1. Hf2 N5 Ti2 V1 [Imm2, No. 44]: SevenNet-l3i5 (machine-learned potential) enthalpy of formation -1.61 eV per atom
2. Br4 Nb2 S3 Se1 [Cm, No. 8]: r2SCAN+D3(BJ) enthalpy of formation -1.12 eV per atom
3. FeB-type TiSi [Pnma]: PBE enthalpy of formation -0.77 eV per atom [experiment: formation enthalpy -39.2 kcal/mol, or -0.85 eV/atom (298 K)]
4. ordered Hf0.5Zr0.5N [Pm, No. 6]: PBE (remark: doubtful: it includes the strain energy of another functional's geometry) enthalpy of formation -1.81 eV per atom
5. ordered ZnS0.5Se0.5 [R3m, No. 160]: PBE enthalpy of formation -0.73 eV per atom
6. YRe2SiB [Cmcm]: r2SCAN+rVV10 (remark: doubtful: it includes the strain energy of another functional's geometry) enthalpy of formation -0.52 eV per atom
7. Ag3 As1 Ca3 P1 Sb1 [P-6, No. 174]: PBE (remark: doubtful: it includes the strain energy of another functional's geometry) enthalpy of formation -0.73 eV per atom
8. N5 Ta3 [Cmcm, No. 63]: PBE enthalpy of formation -1.06 eV per atom [experiment: formation enthalpy -849.8 kJ/mol (powder, high-temperature oxide melt drop solution calorimetry)]
9. ordered YSc0.5Al2.5N4 [P1, No. 1]: PBEsol enthalpy of formation -1.39 eV per atom
10. In1 Sb1 Se1 Te2 [R3m, No. 160], two-dimensional (2D) nanosheet, 1-layer-thick film: rVV10+SOC (remark: doubtful: it includes the strain energy of another functional's geometry) enthalpy of formation -0.13 eV per atom
11. Ge3Si3N8 [P31c]: PET-OMat-S (machine-learned potential) enthalpy of formation -0.64 eV per atom
12. Ag1 Cs1 O1 [I4/mmm, No. 139]: SevenNet-l3i5 (machine-learned potential) enthalpy of formation -0.78 eV per atom
13. Pt2Se3Te [P3m1]: PBE+D3(BJ) enthalpy of formation -0.37 eV per atom
14. Sn3Ge3SeS2Te3 [Cm]: PET-OMAD-S (machine-learned potential) enthalpy of formation -0.26 eV per atom
15. Ga1 Li2 Pd1 [F-43m, No. 216]: LDA (remark: doubtful: it includes the strain energy of another functional's geometry) enthalpy of formation -0.57 eV per atom
16. C1 Ca1 Mg1 O6 Si1 [R3, No. 146]: PBE+D4 (remark: doubtful: it includes the strain energy of another functional's geometry) enthalpy of formation -2.49 eV per atom
17. Al1 As1 In2 P2 [P3m1, No. 156]: LDA (remark: doubtful: it includes the strain energy of another functional's geometry) enthalpy of formation -0.29 eV per atom
18. Hf1 S4 Se4 Sn3 [Pm, No. 6], two-dimensional (2D) nanosheet, 1-layer-thick film: PET-OMat-S+D3(BJ) (machine-learned potential) enthalpy of formation -0.61 eV per atom
19. Ca1 Ga2 P2 [P6_3/mmc, No. 194]: PBE+D3 (remark: doubtful: it includes the strain energy of another functional's geometry) enthalpy of formation -0.76 eV per atom
20. Au1 Ge2 Sb1 Te5 [P3m1, No. 156]: PET-OMat-S (machine-learned potential) enthalpy of formation -0.07 eV per atom
21. ordered Mg0.25Zn0.75O [Pm, No. 6]: PBE (remark: doubtful: it includes the strain energy of another functional's geometry) enthalpy of formation -1.72 eV per atom
22. ordered Na0.5Li0.5Ta0.5Nb0.5O3 [R3, No. 146]: PBE enthalpy of formation -2.62 eV per atom
23. Ge1 O6 Si2 [C222, No. 21]: PBEsol enthalpy of formation -2.46 eV per atom
24. orthorhombic LaScO3 [Pnma]: PBEsol enthalpy of formation -3.61 eV per atom
25. B2 Co1 Fe1 [Pmn2_1, No. 31]: MACE-MPA-0 (machine-learned potential) enthalpy of formation -0.37 eV per atom
26. ordered Mg2Ge0.5Si0.5O4 [P3m1, No. 156]: MACE-MPA-0 (machine-learned potential) enthalpy of formation -2.67 eV per atom
27. Ti2NbN3 [Pmmm]: WC (remark: doubtful: it includes the strain energy of another functional's geometry) enthalpy of formation -1.65 eV per atom
28. ordered Zr3Co2Ge0.5Si2.5 [Cm, No. 8]: PBEsol enthalpy of formation -0.92 eV per atom
29. Cd9 Hg2 S12 Zn1 [Cm, No. 8]: PET-OMat-S (machine-learned potential) enthalpy of formation -0.57 eV per atom
30. Li2 N2 Zr1 [P-3m1, No. 164]: PBEsol enthalpy of formation -1.26 eV per atom
31. Na2Te [Fm-3m]: LDA enthalpy of formation -0.96 eV per atom [experiment: formation enthalpy -84 kcal/mol, or -1.21 eV/atom (298 K)]
32. NbCoTe2 [P21/c], sheet, 1 layer: MACE-MPA-0 (machine-learned potential) (remark: doubtful: it includes the strain energy of another functional's geometry) enthalpy of formation -0.38 eV per atom